Compound; Space group; Functional; Result; measured
celestine (SrSO4); Pnma; revPBE; atomic volume 14.0 Å³ per atom; volume 12.79 Å³/atom (diffraction)
diaspore (aluminium oxide hydroxide); Pnma; DFT (PBE); incompressibility 142 GPa; bulk modulus 145.3 GPa (ultrasonics by Haussühl)
cubic barium metastannate; Pm3̄m; r2SCANh; characteristic Debye temperature Θ 525 K; Debye temperature 522 K (polycrystal, 95% dense, from elastic constants, ultrasonic pulse-echo sound speeds)
monoclinic NaB₃O₅ (sodium triborate); P2₁/c; PET-MAD (a learned potential that was trained on r2SCAN), at its own relaxed structure and not DFT's; atomic volume 11.0 Å³ per atom; volume 11.12 Å³/atom (diffraction)
tetragonal TiLi₂GeO₅; P4/nmm; revPBE; atomic volume 11.5 Å³ per atom; -
cubic FeAl (iron monoaluminide); Pm3̄m; r2SCAN+D4; Fe spin magnetic moment ms 2.21 μB; ordered moment 0 μB (for Fe)
cotunnite-type tin dichloride; -; hybrid DFT (HSE06); atomic volume 29.7 Å³ per atom; volume 26.49 Å³/atom (diffraction)
iridarsenite (iridium diarsenide); P2₁/c; DFT (r2SCAN); calculated band-gap energy 0.89 eV; optical gap 1.0 eV (298 K, approximate)
orthorhombic Rh₂Si; Pnma; MACE-MPA-0 (a learned potential that was trained on PBE), at its own relaxed structure and not DFT's; ΔEf -0.74 eV atom⁻¹; -
orthorhombic samarium orthochromite; -; AM05; "lattice constant a 5.505 Å; cell parameter along the b axis 7.579 Å; unit cell dimension c 5.290 Å"; a = 5.488, b = 7.626, c = 5.354 Å (powder, X-ray diffraction, on the paper's own axes)
tetragonal TmNi₂B₂C (thulium nickel borocarbide); I4/mmm; r2SCAN+rVV10; "longitudinal velocity of sound 6.13 km s⁻¹; shear wave velocity 3.16 km s⁻¹; characteristic Debye temperature Θ 475 K"; TmNi2B2C (phase not stated): Debye temperature 320 K (1.5 to 400 K, calorimetric, specific heat)
CsCl-type AuEr; -; r2SCANh; lattice constant a 3.534 Å; a = 3.527 Å (diffraction)
monoclinic Hg₂SO₄ (dimercury sulfate); P2/c; hybrid DFT (HSE06); "lattice constant a 6.275 Å; cell parameter along the b axis 4.620 Å; unit cell dimension c 8.563 Å; β 92.84 °"; a = 6.277, b = 4.429, c = 8.36 Å (single crystal, 295 K, single-crystal X-ray diffraction, on the paper's own axes)
cubic NdB₆ (neodymium hexaboride); Pm3̄m; revPBE; incompressibility 169 GPa; bulk modulus 205 GPa (single crystal, 200 K, ultrasonic)
orthorhombic Cs₂HgCl₄ (caesium tetrachloromercurate); Pnma; MS2; ΔEf -1.54 eV atom⁻¹; -
C14 Laves phase Cr₂Ti; -; HSE06+D3; ΔEf 0.54 eV atom⁻¹; -